Simulation summary

- BN, free-standing 2D crystal: MS2 computed lowest direct bandgap 5.223 eV
- PbGe7 in P3m1, at 4 GPa: DFT (r2SCAN) DOS at the Fermi level 0.122 states/eV per atom
- MgZnO2 in P3m1, +2.4% biaxial strain in the (0001) plane, other dimensions held: PET-OMat-S+D3(BJ) (machine-learned potential) lowest zone-center optical phonon frequency (negative if imaginary) 136.3 cm^-1
- BaCa₂F₆ in P3̄m1, -1.6% biaxial strain in the (0001) plane: DFT (PBEsol) strain-induced change in total energy 3.357 meV atom⁻¹, average in-plane stress (tensile positive) -1.860 GPa
- WC-type VN in P6̄m2: BLYP (remark: doubtful: it includes the strain energy of another functional's geometry) formation energy -1.04 eV/atom [experimental value: VN (Fm-3m): formation enthalpy = -52 kcal/mol (298 K)]
- CdHg₃Zn₂S₆ in P3m1: PET-MAD-S 1.6 (machine-learned potential) formation energy -0.56 eV/atom
- NaMnSiO₄ in Pnma: DFT (r2SCAN) net magnetic moment μ 0.57 μB/atom
- Cd₅S₂Se₂Te in R3m: DFT (PBEsol) formation energy -0.52 eV/atom
- KLi₂BN₂ in I4/mmm: DFT (r2SCAN) hole effective mass (harmonic mean over directions) 1.225 m_0
- ordered Ga₀.₈In₀.₂N in Immm: PET-OMat-S (machine-learned potential) lowest zone-center optical phonon frequency (negative if imaginary) -223.6 cm^-1
- ordered AlSe₀.₅S₀.₅, free-standing 2D crystal, -0.75% biaxial strain in its plane: PBE+D3 ionization energy 6.06 eV
- LiSbS2 in C2/c: DFT (PBE) formation energy -0.68 eV/atom
- Mg₂CdHg₃O₆ in P3m1: DFT (PBEsol) (remark: doubtful) electronic density of states near the Fermi level (within about 0.4 eV) 0.076 states/eV per atom
- α-W: AM05 volume per atom 15.7 Å³ per atom [experimental value: volume = 15.85 Å³/atom (diffraction)]
- In₃GaN₃As in Pm, -3.6% uniaxial strain along [100]: DFT-LDA volume per atom 16.5 Å³ per atom
- Hf₃GeO₈ in Pmm2, at 6 GPa: DFT (PBEsol) volume per atom 10.4 Å³ per atom
- BiGaO₃ in R3̄c: DFT (PBE) density ρ 8.987 g cm⁻³, mean nearest-neighbor separation 2.080 Å, lattice parameter a 5.596 Å, c lattice constant 13.36 Å, average nearest-neighbor distance at the 3-coordinate Bi site 2.354 Å
- TaPtSe₄ in C2/c, +1.5% uniaxial strain along [010], other dimensions held: optB88-vdW computed electronic band gap 0.00 eV
- Li2NbTaO6 in R-3: DFT (PBE) conduction-band effective mass 0.63 m_0
- ordered Mo₀.₇₅W₀.₂₅S₂ in P6̄m2: rev-vdW-DF2 volume per atom 17.9 Å³ per atom
- LiI in Fm3̄m: HSE06@PBE computed electronic band gap 5.23 eV [experimental value: band gap = 6.1 eV (rock salt, mostly low-temperature values)]
- Ge₃C₅ in P4̄3m: DFT (PBEsol) conduction-band effective mass 0.35 m_0
- MoP₂ in C2/m, -1.5% biaxial strain in the (001) plane: PET-OMAD-S (machine-learned potential) volume per atom 14.0 Å³ per atom
- NaLiV₂O₄ in P3̄m1: DFT (PBE) C13 44.21 GPa, C33 311.8 GPa, C44 80.89 GPa, isotropic Poisson ratio (VRH) 0.216, aggregate compressional wave velocity VP 8.311 km s⁻¹, aggregate shear-wave velocity VS 5.004 km s⁻¹
- Ag₂TaNbO₆ in R3, -3% biaxial strain in the (0001) plane: PET-MAD-S 1.6 (machine-learned potential) volume per atom 11.7 Å³ per atom
- LiCuClBr in P3m1: PET-MAD-S 1.6 (machine-learned potential) volume per atom 21.4 Å³ per atom
- In₃Tl₂AlSb₆ in C222: SevenNet-0 (machine-learned potential) bulk modulus B0 37 GPa
- KCrOF₃ in Pbam: PBE+U lattice parameter a 8.616 Å, unit cell dimension b 11.29 Å, c lattice constant 3.917 Å
- MgPbGe2N4 in Cm, at 4 GPa: CHGNet 0.3.0+D3(BJ) (machine-learned potential) volume per atom 12.9 Å³ per atom
- TiSiS2 in Pmm2: DFT-LDA (remark: doubtful: it includes the strain energy of another functional's geometry) formation energy -0.81 eV/atom
- ordered In₀.₅Ga₀.₅P in P3m1, -1.6% biaxial strain in the (0001) plane: DFT (PBE) strain-induced change in total energy 5.881 meV atom⁻¹, average in-plane stress (tensile positive) -2.486 GPa
- AlB3N3As in P3m1: r2SCAN+D3(BJ) (remark: doubtful) formation energy -0.14 eV/atom